DFT results

| formula | space group | case | method | remark | highest zone-center phonon [cm⁻¹] | expt. |
|---|---|---|---|---|---|---|
| InB2AlN4 | P3m1 | - | GGA-PBEsol | without LO-TO splitting | 1212 | - |
| ordered AlP0.75As0.25 | Amm2 | constrained to the Ga4P3As lattice | r²SCAN | without LO-TO splitting | 438 | - |
| ZB gallium monoarsenide | - | +1.5% [110] uniaxial strain | GGA-PBE | without LO-TO splitting | 251 | unstrained GaAs (F-43m): highest zone-centre phonon = 269 cm⁻¹ (far-infrared ellipsometry) |
| ordered W0.5Mo0.5S2 | - | 2D form, ε_biax = +2% in plane | GGA-PBEsol | without LO-TO splitting | 450 | - |
| Zr6CB5 | C2/m | - | SevenNet-l3i5 (machine-learned potential) | without LO-TO splitting | 544 | - |
| ordered Ga0.2Al0.8P | Imm2 | - | MACE-MPA-0+D3(BJ) (machine-learned potential) | without LO-TO splitting | 455 | - |
| ordered CdSe0.5Te0.5 | P3m1 | biaxially strained by -1.6% in the (0001) plane | PBE+D3 | without LO-TO splitting | 180 | - |
| ScGaO3 | R32 | - | GGA-PBE | without LO-TO splitting | 625 | - |
| indium scandium nitride InSc2N3 | Immm | constrained to the YSc2N3 lattice | GGA-PBEsol | without LO-TO splitting | 514 | - |
| ordered Cd0.5Zn0.5O | R3m | +2% biaxial strain in (0001), no Poisson relaxation | GGA-PBEsol | without LO-TO splitting | 526 | - |
| Fe2RuNi2 intermetallic | I4mm | - | PET-OMat-S (machine-learned potential) | without LO-TO splitting | 270 | - |
| ordered Ga0.25Al0.75As | Amm2 | -1.5% [100] uniaxial strain | GGA-PBEsol | without LO-TO splitting | 381 | - |
| Ta2NbVO10 | Pm | - | SevenNet-l3i5 (machine-learned potential) | without LO-TO splitting | 924 | - |
| La2ScAlO6 | P4/mmm | - | PET-OMat-S (machine-learned potential) | without LO-TO splitting | 726 | - |
| wurtzite Si0.5Ge0.5 | - | +2% [1-100] uniaxial strain | GFN1-xTB (tight binding) | without LO-TO splitting | 328 | Si0.5Ge0.5 (diamond-type random alloy, Fd-3m): highest zone-centre phonon = 490 cm⁻¹ (film, 300 K, Raman scattering) |
| BeHg2Cd2Te5 | R3m | - | PET-OMAD-S (machine-learned potential) | without LO-TO splitting | 461 | - |